{"compound": "MgCdSe2", "space_group": "R3m, #160", "system": "-1% equibiaxial strain in (10-10)", "method": "r²SCAN", "volume per atom [A^3/atom]": 27.3}
{"compound": "Ge2As2Te5", "space_group": "P-3m1, #164", "system": "-1% equibiaxial strain in (0001)", "method": "LDA", "volume per atom [A^3/atom]": 25.9}
{"compound": "Al2SeS", "space_group": "P3m1, #156", "method": "PBE+D4", "volume per atom [A^3/atom]": 22.9}
{"compound": "Cs3ZnCl5", "space_group": "I4/mcm", "method": "PBEsol", "volume per atom [A^3/atom]": 33.2, "measured": "volume 34.39 Å³/atom (292 K, diffraction)"}
{"compound": "CdHgSSe", "space_group": "Pmm2, #25", "method": "LAK", "volume per atom [A^3/atom]": 29.0}
{"compound": "In2PAs", "space_group": "R3m, #160", "method": "LDA", "volume per atom [A^3/atom]": 26.0}
{"compound": "La2GaAlO6", "space_group": "P4/mmm", "method": "PBE", "volume per atom [A^3/atom]": 11.5}
{"compound": "BiTiO3", "space_group": "R-3c", "method": "MACE-MPA-0 (machine-learned potential)", "volume per atom [A^3/atom]": 12.5}
{"compound": "zincblende HgTe", "method": "revPBE+D3(BJ)", "volume per atom [A^3/atom]": 34.8, "measured": "volume 33.50 Å³/atom (diffraction)"}
{"compound": "BAlN2", "space_group": "P-4m2, #115", "method": "AM05", "volume per atom [A^3/atom]": 8.1}
{"compound": "CuNi5O8", "space_group": "R-3m, #166", "method": "PBE+U", "volume per atom [A^3/atom]": 10.1}
{"compound": "Mg3P2", "space_group": "Pn-3m", "method": "PBE+D3", "volume per atom [A^3/atom]": 21.1, "measured": "volume 20.75 Å³/atom (diffraction)"}
{"compound": "Ti2Au", "space_group": "I4/mmm, #139", "system": "at 1.5 GPa", "method": "PBE", "volume per atom [A^3/atom]": 17.1}
{"compound": "LaYIn2O6", "space_group": "P3m1, #156", "system": "at 3 GPa", "method": "PBEsol", "volume per atom [A^3/atom]": 13.1}
{"compound": "HfRhGe", "space_group": "P-62m, #189", "method": "PBEsol", "volume per atom [A^3/atom]": 16.0}
{"compound": "α-GeTe", "method": "PBEsol", "volume per atom [A^3/atom]": 26.0, "measured": "GeTe (Fm-3m): volume 27.16 Å³/atom (diffraction)"}